| Compound | Space group | Case | Functional | Remark | Result | experimental value |
|---|---|---|---|---|---|---|
| In5AlP2As4 | Pm | -1.6% biaxial strain in the (001) plane | GGA-PBE | - | lattice constant a 7.279 Å; lattice constant b 4.188 Å; lattice constant c 10.54 Å; density 4.976 g/cm³; mean distance to the nearest neighbour 2.552 Å; shortest distance from As to its first shell of neighbours 2.483 Å | - |
| VS2 | P-3m1 | - | PBE+D3(BJ) | - | volume 15.9 Å³ per atom | - |
| SnPtSe4 | - | freestanding sheet, -2% biaxial strain in its plane | GGA-PBEsol | - | energy relative to the unstrained cell 9.226 meV/atom; mean in-plane stress, positive in tension -1.858 N/m | - |
| GaP | F-43m | on the lattice of InP | HSE | - | calculated band gap 0.30 eV | unstrained GaP (zincblende, F-43m): band gap 2.25 eV (indirect) |
| TiNb7 | P2/m | on the lattice of TiMo7 | r²SCAN | - | density of states within about 0.2 eV of the Fermi level 1.238 states/eV per atom | - |
| AuNiPdGe | P3m1 | on the lattice of AuNiPdSn | GGA-PBEsol | doubtful | density of states within about 0.2 eV of the Fermi level 0.539 states/eV per atom; mean Fermi velocity 4.022 10⁵ m/s | - |
| PbCd4Se5 | Imm2 | +1.5% biaxial strain in the (010) plane, other dimensions held | WC | - | hole mass (harmonic mean over directions) 1.764 m_e | - |
| Sr4VMn2O10 | I4/mmm | - | PBE+U | - | volume 12.6 Å³ per atom | - |
| TiNb3Ru4 | Cmmm | +1% uniaxial strain along [100] | GGA-PBE | - | longest distance from Nb to its first shell of neighbours 3.390 Å; mean transverse strain -0.354 % | - |
| rock-salt NaBr | Fm-3m | - | r2SCAN+rVV10 | doubtful; without LO-TO splitting | highest zone-center phonon 146 cm⁻¹ | NaBr (Fm-3m): highest zone-centre phonon 135 cm⁻¹ (film, far-infrared transmission) |
| PdNi2 | Immm | +0.75% uniaxial strain along [001] | WC | - | density of states within about 0.2 eV of the Fermi level 1.718 states/eV per atom; mean Fermi velocity 2.288 10⁵ m/s; spin polarisation near the Fermi level -82.69 %; largest spin moment on one atom 0.772 μB | - |
| Mo3Ge2Si4 | Fmm2 | - | GGA-PBEsol | - | formation energy -0.46 eV per atom | - |